First-principles data

PBEsol predicts that Hf₅Bi₂N₃ [R3̄m] has a computed electronic band gap of 0.00 eV. DSH predicts that ordered Ba₃Mo₀.₅W₁.₅O₉ [R3] has a computed electronic band gap of 5.74 eV. sX-LDA gives copper germanium selenide [Cc] a computed electronic band gap of 0.57 eV. When it is measured, the band gap is 0.81 eV (300 K, optical absorption edge). LDA predicts that Zr₃PtS₆Se₂ [P3m1] has a computed electronic band gap of 0.33 eV. HSE06 gives Ga3AlBN5 [R3m] a computed electronic band gap of 3.79 eV. B3LYP gives Pb₂Li₂STeF₂ [P4mm] (on the lattice of Ba2Li2STeF2) a computed electronic band gap of 1.96 eV. PBE0 predicts that C₆H₄BrNO₂ [P1] (at 2 GPa) has a computed electronic band gap of 4.68 eV. HSE06+D3(BJ) predicts that C₂₂H₁₉NOSe [P1] has a computed electronic band gap of 3.10 eV. DD-r²SCANH predicts that yttrium orthoniobate [I4₁/amd] has a computed electronic band gap of 6.74 eV. When YNbO4 (C2/c) is measured, the optical gap is 4.4 eV (luminescence excitation spectrum). HSE06 gives TaVP₂O₁₀ [P4mm] (at 4 GPa) a computed electronic band gap of 2.88 eV. HSE06 predicts that Ga₄Al₃As₃Sb₄ [R3m] (on the lattice of Ga4Al3P3Sb4) has a computed electronic band gap of 0.39 eV. PBEsol gives MgPbSSe [R3m] (-2.4% uniaxial strain along [0001]) a computed electronic band gap of 0.75 eV. HISS predicts that In₃PAs₂ [Pm] (Pm order with 44% unlike pairs) (remark: doubtful: the k-mesh, or the interpolation on it, may be too coarse) has a computed electronic band gap of 1.02 eV. Experimentally, In3PAs2 (alloy, F-43m) has a band gap of 0.7 eV (0 K, transmission edge and photoluminescence). DSH gives KSiO2H [Cmcm] (on the lattice of KCO2H) a computed electronic band gap of 5.14 eV. HSE06 gives BaSrYVO₆ [I4̄] a computed electronic band gap of 2.99 eV. HSE06+D3 predicts that carbon bisulfide [P4₂/mnm] (at 2 GPa) has a computed electronic band gap of 3.36 eV. PBEsol predicts that WTiCrC₃ [P6̄m2] (P-6m2 order with 0% unlike pairs) has a computed electronic band gap of 0.00 eV. HSE06 predicts that ordered Mg₀.₆₂₅Zn₀.₃₇₅S [Pm] has a computed electronic band gap of 3.96 eV. PBEsol gives ordered Mg₀.₂₅Cd₀.₂₅Hg₀.₅S [Pmm2] a computed electronic band gap of 0.62 eV. HSEsol gives WPdNi₆ [P4/mmm] a computed electronic band gap of 0.00 eV. r²SCAN-L gives SrNiZnSi [R3m] a computed electronic band gap of 0.00 eV. HSE06 predicts that ramsdellite titanium(IV) oxide (-2.4% uniaxial strain along [001]) has a computed electronic band gap of 4.14 eV. Experimentally, unstrained TiO2 (anatase, I41/amd) has a band gap of 3.2 eV. HSE06 gives LuZrNO₂ [I2₁2₁2₁] (at 8 GPa) a computed electronic band gap of 3.48 eV. LDA gives ordered AlP₀.₇₅Sb₀.₂₅ [P4̄m2] a computed electronic band gap of 0.61 eV. r²SCAN+rVV10 predicts that HfSn₂Se₆ [C2/m] has a computed electronic band gap of 0.48 eV. evGW0@r²SCAN gives AuCl3 [P21/c] (at 2 GPa) a computed electronic band gap of 3.21 eV. HSE06+D3 predicts that Pt₃NiS₈ [R3̄m] (+1.6% biaxial strain in the (10-10) plane) has a computed electronic band gap of 0.90 eV. HSE06 gives In₄NPBi₂ [P3m1] a computed electronic band gap of 0.00 eV. MS0 gives BC8 elemental silicon (+2.4% uniaxial strain along [001]) a computed electronic band gap of 0.00 eV. When unstrained Si (Ia-3) is measured, the band gap is 0.03 eV (far-infrared transmission). LDA gives C₈H₄N₂ [P2₁/c] a computed electronic band gap of 3.32 eV. HSEsol+SOC predicts that Ba₃C [Cmme] (on the lattice of Ba3O) has a computed electronic band gap of 0.00 eV. HSE06 predicts that tin dibromide [P4₂/mnm] has a computed electronic band gap of 2.05 eV. When SnBr2 (Pnma) is measured, the band gap is 3.4 eV (powder, 300 K, diffuse reflectance).